With PET-OMat-S (machine-learned potential), we obtain for ReC2 (#194) (remark: without LO-TO splitting) a highest zone-center phonon of 710 cm⁻¹.

With PBEsol, we obtain for iridium (Ir) a density of states within about 0.2 eV of the Fermi level of 0.888 states/eV per atom, a mean Fermi velocity of 8.101 10⁵ m/s, a Drude plasma energy (mean over directions) of 10.70 eV and a resistivity times mean free path, ρλ (mean over directions) of 3.707 10⁻¹⁶ Ω m². When Ir (Fm-3m) is measured, the product of resistivity and mean free path is 3.8 10⁻¹⁶ Ω m² (film, 295 K, by Fuchs' model, Fuchs-Sondheimer fit of resistivity against thickness).

Calculations on cadmium selenide (CdSe) (#225) with vdW-DF-C09 yield a mean Fermi velocity of 4.247 10⁵ m/s and an energy relative to the wurtzite structure of 8.58 meV/atom.

Calculations on cristobalite-type boron arsenate ((001) biaxial strain, ε = +1%) with PBEsol yield a volume of 11.7 Å³ per atom. As measured, unstrained BAsO4 (I-4) has a volume of 11.26 Å³/atom (diffraction).

Calculations on Ti3InGe (#221) with PET-OMAD-S (machine-learned potential) yield a lowest optical phonon at the zone centre (negative if imaginary) of -91.35 cm⁻¹.

With Tersoff (force field), we obtain for wurtzite silicon carbide ((10-10) biaxial strain, ε = +0.5%) a volume of 10.2 Å³ per atom. As measured, unstrained SiC (P63mc) has a volume of 10.34 Å³/atom (diffraction).

Calculations on CrB-type nickel monoboride with PBEsol yield a volume of 7.8 Å³ per atom. As measured, NiB (Cmcm) has a volume of 8.02 Å³/atom (diffraction).

Calculations on CsCl-type cobalt aluminide (at 3 gigapascals) with EAM (force field) (remark: without LO-TO splitting) yield a highest zone-center phonon of 389 cm⁻¹.

With PBEsol, we obtain for chalcopyrite copper gallium selenide (#122) a density of 5.616 g/cm³, a mean distance to the nearest neighbour of 2.397 Å, a lattice constant a of 5.575 Å, a lattice constant c of 11.08 Å and a mean distance from the Se site to its 4 nearest neighbours of 2.409 Å. Experiment gives CuGaSe2 (I-42d) a density of 5.56 g/cm³ (chalcopyrite) and a = 5.618 Å.

With LDA, we obtain for KInSe2 (I4/mcm) (on the lattice of TlInSe2) (remark: without LO-TO splitting) a highest zone-center phonon of 238 cm⁻¹.

With r2SCAN, we obtain for RuIrAgMo (#156) (remark: without LO-TO splitting) a highest zone-center phonon of 258 cm⁻¹.

With PBEsol, we obtain for zinc telluride (ZnTe) a lattice constant a of 6.069 Å, a density of 5.736 g/cm³, a mean distance to the nearest neighbour of 2.628 Å and a shortest distance from Zn to another atom of 2.628 Å. Experiment gives ZnTe (F-43m) a = 6.101 Å (powder, X-ray diffraction) and a density of 5.64 g/cm³ (300 K).

With r2SCAN, we obtain for RbLaS2 (#166) a calculated smallest direct gap of 3.182 eV.

With PW91, we obtain for LaAlSi (#187) (remark: doubtful) a density of states within about 0.2 eV of the Fermi level of 0.220 states/eV per atom.

With LDA, we obtain for ScNiSb (#216) (at the lattice parameters of LuNiSb) a calculated band gap of 0.26 eV. As measured, unstrained ScNiSb (F-43m) has a band gap of 0.38 eV (Arrhenius fit of resistivity).

Calculations on WC-type niobium mononitride (#187) (-2% [11-20] uniaxial strain) with r2SCAN yield a density of states within about 0.2 eV of the Fermi level of 0.079 states/eV per atom, an energy relative to the unstrained cell of 7.437 meV/atom and a uniaxial stress, positive in tension of -11.25 GPa.

Calculations on BV2 (#164) (at the lattice parameters of CV2) with r2SCAN yield a phonon-limited resistivity at 300 K of 19.4 μΩ cm.

Calculations on ordered Cs0.75K0.25F (#221) with PBEsol (remark: doubtful) yield a hole mass (harmonic mean over directions) of 1.660 m_e.

Calculations on zinc-blende AlAs (F-43m) with PBEsol yield a bulk modulus of 72 GPa. In the lab, it shows a bulk modulus of 74 GPa (zincblende).

With LDA (VWN), we obtain for HfNiGe (F-43m) (-3.6% biaxial strain in the (001) plane, other dimensions held) a hole mass (harmonic mean over directions) of 0.543 m_e.

With PBE0, we obtain for AlB2N2P (#156) ((0001) biaxial strain, ε = -0.75%) a calculated smallest direct gap of 3.181 eV.

Calculations on TiVSiGe (#35) with PBEsol yield a density of states within about 0.2 eV of the Fermi level of 0.665 states/eV per atom, a mean Fermi velocity of 3.077 10⁵ m/s, a Drude plasma energy (mean over directions) of 4.401 eV and a resistivity times mean free path, ρλ (mean over directions) of 10.59 10⁻¹⁶ Ω m².

Calculations on magnesium silicon nitride (MgSiN2) (#166) with PBEsol (remark: without LO-TO splitting) yield a highest zone-center phonon of 765 cm⁻¹. Experimentally, MgSiN2 (wurtzite-derived orthorhombic, Pna21) has a highest zone-centre phonon of 1026 cm⁻¹ (powder, Raman).

With PBEsol, we obtain for ScAu2 (#139) a density of 13.62 g/cm³, a mean distance to the nearest neighbour of 2.850 Å, a lattice constant a of 3.508 Å, a lattice constant c of 8.693 Å and a mean distance from the Au site to its 10 nearest neighbours of 2.881 Å. In the lab, it shows a = 3.508, c = 8.725 Å (MoSi2 type).